DFT results

HSE06 hybrid DFT gives rhombohedral RaSrSTe (R3m, #160) (on the lattice of BaSrSTe) a mean nearest-neighbour distance of 3.181 Å and a Ra-site bond length averaged over the 6 nearest neighbours of 3.365 Å.

r2SCAN meta-GGA predicts that rhombohedral In5GaAlP7 (R3m, #160) (-2.4% biaxial strain in the (0001) plane) has a unit-cell parameter a of 3.987 Å, a lattice parameter c of 71.14 Å, a ρ of 4.515 g/cm^3, a mean nearest-neighbour distance of 2.444 Å, a shortest Al nearest-neighbour distance of 2.352 Å and a d_max from Al to its first coordination shell of 2.414 Å.

r2SCAN meta-GGA predicts that cubic CrAg3Se4 (P-43m, #215) has a DOS within ~0.2 eV of EF of 0.497 states/eV per atom, a near-EF spin polarization of 46.98 % and a max. atomic spin moment ms of 2.024 μB.

PBEsol+DMFT predicts that MnAs2O6 (P-31m) has a largest paramagnetic-state d-shell local moment at long times of 4.871 μB and a largest instantaneous d-shell magnetic moment of 4.884 μB.

PET-OMAD-S (machine-learned potential) gives monoclinic Li7Mg5Ni4Ag2 (Cm, #8) (+0.5% biaxial strain in the (001) plane) an energy relative to the unstrained structure of 0.237 meV/atom and an avg. in-plane stress (+ = tension) of 0.511 GPa.

HISS+SOC gives fluorite-type PtSn2 (-0.75% biaxial strain in the (111) plane) an atomic volume of 22 Å³/atom. Measurements on unstrained PtSn2 (Fm-3m) find a volume of 22.19 Å³/atom (diffraction).

MS0 predicts that monoclinic Fe9Ge (C2/m, #12) has a net magnetic moment μ of 2.1 μB per atom.

r2SCAN meta-GGA predicts that orthorhombic Ga2CrTeO8 (Cmmm, #65) (+2.4% biaxial strain in the (001) plane) has a unit-cell parameter a of 6.435 Å, a cell parameter along the b axis of 6.681 Å, a lattice parameter c of 5.910 Å, a ρ of 5.843 g/cm^3, a mean nearest-neighbour distance of 1.930 Å and a shortest Ga nearest-neighbour distance of 1.954 Å.

MACE-MPA-0 (machine-learned potential) predicts that monoclinic La4CuO7 (C2/m, #12) (-0.8% uniaxial strain along [100]) has an energy relative to the unstrained structure of 0.378 meV/atom and a uniaxial normal stress (compression negative) of -0.981 GPa.

r2SCAN meta-GGA gives triclinic Cu4P3Se4 (P-1, #2) a unit-cell parameter a of 6.433 Å, a cell parameter along the b axis of 7.072 Å, a lattice parameter c of 10.60 Å, a ρ of 4.993 g/cm^3 and a mean nearest-neighbour distance of 2.243 Å.

r2SCAN meta-GGA predicts that monoclinic Al4SiO8 (C2/m, #12) has a hole effective mass (harmonic mean over directions) of 5.912 m₀.

SOGGA11 predicts that monoclinic Au8Zn2Al (C2/m, #12) has an atomic volume of 17 Å³/atom.

HSE06+D3 gives Ge2O3H2 (R-3) a ρ of 3.319 g/cm^3, a mean nearest-neighbour distance of 1.608 Å, a lattice parameter c of 16.07 Å and a Ge-site bond length averaged over the 4 nearest neighbours of 1.688 Å.

HSE06 hybrid DFT gives Fe5Al3 (Im-3m) (-1% biaxial strain in the (001) plane) a net magnetic moment μ of 1.6 μB per atom.

vdW-DF-C09 predicts that triclinic BiF4 (P1, #1) has a hole effective mass (harmonic mean over directions) of 1.927 m₀.

rVV10 gives tetragonal Nb2Se (P4/nmm, #129) a single-crystal elastic constant C33 of 72.32 GPa, a single-crystal elastic constant C44 of 20.68 GPa and a ν (Hill average) of 0.274.